DFT results

* BaGa3Al4 (P4/mmm): PET-OMat-S (machine-learned potential) ΔHf -0.2 eV atom⁻¹
* TiV2CN2 (P3m1), on the lattice of TiW2CN2: hybrid DFT (HSE06) theoretical band-gap energy 0.0 eV
* CaPb₂WO₆ (#12): MACE-MPA-0 (machine-learned potential) (remark: doubtful: the cell and its end members may not have kept one structure) energy relative to the composition-weighted average of Ca₃WO₆ and Pb₃WO₆ in their C2/m forms -29.99 meV per atom
* Na₂Li₂ZrO₄ (#12): DFT-PBEsol bulk modulus 72 GPa
* Ga₂ZnSnN₄ (#6): TASK conduction-band effective mass 0.15 m_e
* ordered Zr₀.₅Ti₀.₅Ta₂Mo₃ (#12): PET-OMat-S (machine-learned potential) Hill shear modulus 39.61 GPa, VRH Young's modulus 111.3 GPa, Poisson's ratio (Voigt–Reuss–Hill average) 0.406, longitudinal wave velocity of the polycrystalline aggregate 4.607 km s⁻¹, polycrystalline shear wave velocity 1.836 km s⁻¹, Debye temperature from elastic constants 241.1 K
* Cs₃H₂F (#164): PET-MAD-S 1.6 (machine-learned potential) volume per atom 30 Å³ per atom
* H4SnP2F2 (C2/m), -1% biaxial strain in the (001) plane: HSE06+D3(BJ) theoretical lowest direct bandgap 2.454 eV, E_strain 0.601 meV per atom, mean in-plane stress σ∥ (positive = tensile) -0.700 GPa
* LaHfRh₂ (#123): HISS theoretical band-gap energy 0.0 eV
* AuInPd (#216): PBEsol+DMFT largest local d moment surviving at long times in the paramagnet 0.013 Bohr magnetons, largest instantaneous d-electron local moment 0.655 Bohr magnetons, effective mass enhancement 1.015
* La2PdZnAs2O2 (P-4m2), +1.6% biaxial strain in the (110) plane: PBEsol+DMFT largest local d moment surviving at long times in the paramagnet 0.058 Bohr magnetons, largest instantaneous d-electron local moment 0.768 Bohr magnetons, effective mass enhancement 1.026
* MgSnHg₂S₄ (#121): DFT-PBEsol ΔHf -0.5 eV atom⁻¹
* ordered Cd₀.₇₅Hg₀.₂₅S₀.₇₅Te₀.₂₅ (#156): DFT-PBEsol ΔHf -0.4 eV atom⁻¹
* ZnAl₂Se₄ (zinc aluminum selenide) (#121), under biaxial strain of +2% in the (110) plane: DFT (r2SCAN) (remark: without LO-TO splitting) top zone-centre optical mode 402 cm⁻¹
* calcite-type zinc(II) carbonate, under biaxial strain of -2% in the (112̄0) plane: HSE06+BSE exciton binding energy (lowest direct state) 1.562 eV, energy of the lowest optically active exciton 6.041 eV, index of refraction at 589 nm (excitons included) 1.846 [measured: unstrained ZnCO3 (R-3c): refractive index = 1.7]
* rock-salt YN (Fm-3m), +3% uniaxial strain along [001], other dimensions held: rSCAN theoretical lowest direct bandgap 0.982 eV [measured: unstrained YN (Fm-3m): smallest direct gap = 1.45 eV (powder, optical absorption edge)]
* InSbO₃ (#160): DFT-PBEsol ΔHf -1.4 eV atom⁻¹
* Nb₄Pd (#12): MACE-MPA-0 (machine-learned potential) bulk modulus 192 GPa
* NaCaBN₂ (#119): hybrid DFT (HSE06) volume per atom 18 Å³ per atom
* BiAlO₂S (#99): r²SCAN+D3(BJ) directional harmonic mean hole mass ⟨1/mh*⟩⁻¹ 0.559 m_e
* AlTi5 (P-6m2), at 10 GPa: hybrid DFT (HSE06) lowest zone-centre optic mode frequency (negative when imaginary) 95.02 cm⁻¹
* Ta₃CuAl₂ (#6): hybrid DFT (HSE06) (remark: doubtful: it includes the strain energy of another functional's geometry) ΔHf -0.1 eV atom⁻¹
* AgGePSe (R3m): OFR2 ΔHf 0.0 eV atom⁻¹
* Y₂LaInO (#123): HSEsol theoretical band-gap energy 0.0 eV